FeMoO3 (space group #62), transition: Curie by r2SCAN+U fit to orders, Monte Carlo → TC (energy-mapping method) 222 K
rhombohedral lanthanum nickel manganese oxide, transition: Curie by r2SCAN+U fit to orders, Monte Carlo → TC (energy-mapping method) 260 K; vs experiment: La2NiMnO6 (P21/c): Curie temperature 288 K (roughly, by SQUID magnetometry, on a single crystal)
Cr2TaO6 (space group #33) by r2SCAN+U+rVV10 fit to orders, Monte Carlo → TC (energy-mapping method) 307 K
Cs2CoMnF6 (space group #139), transition: Curie by r2SCAN+rVV10 fit to orders, Monte Carlo → TC (energy-mapping method) 161 K; vs experiment: Cs2CoMnF6 (12R, R-3m): Curie temperature 53 K
VOF (space group Pca21) by r2SCAN+U fit to orders, Monte Carlo → TC (energy-mapping method) 211 K
Rb2CoFeO4 (space group Pc), transition: Curie by r2SCAN+U fit to orders, Monte Carlo → TC (energy-mapping method) 791 K
perovskite YTiO3 (space group #62) by r2SCAN fit to orders, Monte Carlo → TC (energy-mapping method) 133 K; vs experiment: Curie temperature 29 K (perovskite)
CdFeF6 (space group C2), transition: Curie by r2SCAN+U fit to orders, Monte Carlo → TC (energy-mapping method) 30 K
manganese(III) bromide (MnBr3) (space group #146), transition: Curie by r2SCAN+rVV10 fit to orders, Monte Carlo → TC (energy-mapping method) 100 K
chromium(III) iodide (CrI3) (space group #148) by r2SCAN+rVV10 fit to orders, Monte Carlo → TC (energy-mapping method) 79 K; vs experiment: CrI3 (phase not stated): Curie temperature 61 K (bulk, approximate)
perovskite samarium manganite by r2SCAN+U fit to orders, Monte Carlo → TC (energy-mapping method) 132 K
manganese trifluoride (MnF3) (space group #15), transition: Curie by r2SCAN+U fit to orders, Monte Carlo → TC (energy-mapping method) 144 K
SrAcMnFeO6 (space group #216), transition: Curie by r2SCAN+U fit to orders, Monte Carlo → TC (energy-mapping method) 175 K
Mg2Cr4SeS7 (space group R3m), transition: Curie by r2SCAN fit to orders, Monte Carlo → TC (energy-mapping method) 97 K
ferrous fluoride (FeF2) (space group #12), transition: Curie by r2SCAN+U+rVV10 fit to orders, Monte Carlo → TC (energy-mapping method) 71 K; vs experiment: FeF2 (amorphous): Curie temperature 21 K
Mn3VF8 (space group P-31m), transition: Curie by r2SCAN+U fit to orders, Monte Carlo → TC (energy-mapping method) 33 K
VO2 (space group Pmn21) by r2SCAN+U fit to orders, Monte Carlo → TC (energy-mapping method) 114 K
TiWO4 (space group I41md) by r2SCAN+U fit to orders, Monte Carlo → TC (energy-mapping method) 111 K
Tl2CrBr4 (space group Cmce) by r2SCAN+rVV10 fit to orders, Monte Carlo → TC (energy-mapping method) 303 K
LiPdCrF6 (space group #163) by r2SCAN+U fit to orders, Monte Carlo → TC (energy-mapping method) 113 K
VClF2 (space group Cc), transition: Curie by r2SCAN+U fit to orders, Monte Carlo → TC (energy-mapping method) 51 K
CrSeCl (space group #156), transition: Curie by r2SCAN+rVV10 fit to orders, Monte Carlo → TC (energy-mapping method) 231 K
KPdCrF6 (space group R3) by r2SCAN+U fit to orders, Monte Carlo → TC (energy-mapping method) 148 K
Na3Fe2O4 (space group C2221), transition: Curie by r2SCAN fit to orders, Monte Carlo → TC (energy-mapping method) 453 K